First-principles data

- tetragonal La11CeAu12Bi16 (No. 81): HSEsol atomic volume 27 Å^3/atom
- monoclinic Ag2SiS3 (No. 14): r²SCAN E_b (hydrogenic donor) 40.6 meV, donor Bohr radius 17.6 Å, static dielectric constant for point-charge screening 10.3
- HgZn2S3 (Fdd2), (010) surface: r2SCAN+rVV10 surface energy γ 0.5 J m⁻²
- monoclinic La5Ta2O12 (No. 12), (11-2) surface plane: r²SCAN molecular CH4 adsorption energy (DFT, r2SCAN) -0.18 eV
- orthorhombic Y4Pd3Si (No. 25): r2SCAN+rVV10 atomic volume 22 Å^3/atom
- rhombohedral BaGa2I6 (No. 146): HSE06 calculated energy gap 3.5 eV
- chalcopyrite MgSnP2: the study of doping limits (r2SCAN, against HSE06's band edges) p-type doping limit above the VBM 0.65 eV, depth of the n-type pinning level below the bottom of the conduction band 0.18 eV
- ilmenite-type CuVO3 (No. 148): a fit to the RPA's screening (on r2SCAN's bands) range-separation parameter 1.41 Å⁻¹
- CaYAl4 (F-43m), (100) surface: r²SCAN vacuum work function 3.1 eV
- Nb2SnB (P63/mmc), (10-10) surface, slab: large: r²SCAN energy of hydrogen adsorption with the regularized-restored SCAN (r²SCAN) functional -0.38 eV
- rock-salt RbF (Fm-3m): r²SCAN bulk modulus B 30 GPa; vs lab value: bulk modulus = 26.65 GPa (rock salt, 295 K, isothermal, from single-crystal constants, ultrasonic pulse)
- Ag8MnSb7S8 (P1): r2SCAN+rVV10 formation energy from the elements -0.1 eV atom⁻¹
- NbTe5 (Cmcm), (021) surface: r2SCAN+D4 surface energy γ 0.2 J m⁻²
- hexagonal KMgP3O9 (No. 188): r²SCAN atomic volume 13 Å^3/atom; vs lab value: volume = 13.19 Å³/atom (diffraction)
- tetragonal Ce3O2Se3 (No. 139), (001) surface plane: r²SCAN surface energy γ 0.6 J m⁻²
- orthorhombic Ni5RhIn3PbSn2 (No. 25): r²SCAN atomic volume 18 Å^3/atom
- orthorhombic TiSCl (No. 59): r2SCAN+rVV10 atomic volume 20 Å^3/atom
- D03 Ta3W (Fm-3m), face: (1 1 0): r²SCAN γ_(110) for the most stable termination 2.62 J m⁻², Φ_(110) (most stable termination) 4.88 eV
- perovskite TbMnO3: r2SCAN+U atomic volume 11 Å^3/atom; vs lab value: volume = 11.43 Å³/atom (diffraction)
- hexagonal Bi2Ge2Te5: r2SCAN+rVV10 (remark: without LO-TO splitting) ω_max(Γ) 159 cm⁻¹
- rhombohedral UZrC2 (No. 166), sulfur in an interstitial position: r²SCAN (remark: with one C atom pushed out of its site, with the framework broken) binding energy E_b of one inserted S atom 0.00 eV
- hexagonal Ti6BAs2 (No. 189): r²SCAN bulk modulus B 156 GPa
- monoclinic W15MnB16 (No. 5), dilute Mn impurity: r²SCAN dissolution energy of the dopant -0.61 eV, enthalpy of solution of the dopant at saturation 0.09 eV, dopant relaxation volume -2.2 Å3, E_b (solute–vacancy) -0.28 eV
- MgNiSnO4 (Imma): r²SCAN atomic volume 11 Å^3/atom
- tetragonal LiEu2Hg (No. 123): r2SCAN+rVV10 formation energy from the elements -0.3 eV atom⁻¹
- monoclinic CaLa8Ir4 (No. 12), (40-1) surface plane: r²SCAN surface energy γ 0.7 J m⁻²
- orthorhombic La4PdCu3 (No. 25): r²SCAN shear modulus 10 GPa, Young's modulus of elasticity 27 GPa
- La2MgNbO6 (P21/c), interstitial He: r²SCAN binding energy E_b of one inserted He atom -1.80 eV, V(host + one He atom) − V(host) 6.0 Å3, total magnetic moment of the cell with one extra He atom relative to the pristine cell 0.00 μ_B
- tetragonal Sc5SiS4 (No. 87): PBEsol volumetric mass density 3.59 g/cc, E_hull (compound itself excluded from the hull) 25 meV/atom, N(E_F) 0.40 per eV per atom
- rhombohedral Sr3FeRhO6 (No. 167): r²SCAN (remark: the magnetic order is undecided) maximum local magnetic moment 3.86 μ_B, saturation magnetisation μ_0M_s 0.40 T, magnetic energy difference ΔE = E_other − E_FM (lowest-energy other order) 0.0 meV per magnetic atom
- trigonal CeCuAsH (No. 164): r²SCAN atomic volume 16 Å^3/atom
- Y3Zr2Sb3 (P63/mcm): r2SCAN+rVV10 shear modulus 52 GPa, Young's modulus of elasticity 131 GPa